Benchmark for C5H8N2 (P21/c)

Volume: calculated: r2SCAN+rVV10 8.55 Å³/atom | measured: 9.14 Å³/atom (200 K, diffraction)